- hexagonal Ti2Se (P6_3/mmc): LDA atomic volume 16.6 Å³/atom [experiment: Ti2Se (Pnnm): volume 16.46 Å³/atom (diffraction)]
- tetragonal LaAuOSe (P4/nmm): PBEsol atomic volume 19.0 Å³/atom
- tetragonal LaRh2Si2N (I4/mmm): HSE06 atomic volume 15.7 Å³/atom
- BaMgSb (I4/mmm): PET-OMat-S (machine-learned potential) atomic volume 33.6 Å³/atom
- Na2RhO2F (P-3m1): optB88-vdW atomic volume 11.5 Å³/atom
- trigonal CaAg2S2 (P-3m1): LDA atomic volume 19.1 Å³/atom
- CoCu7 (Fm-3m): HSE12 (remark: not the ground state; doubtful) atomic volume 12.1 Å³/atom
- tetragonal SiGe (P-4m2), +3% uniaxial strain along [100]: LDA atomic volume 21.3 Å³/atom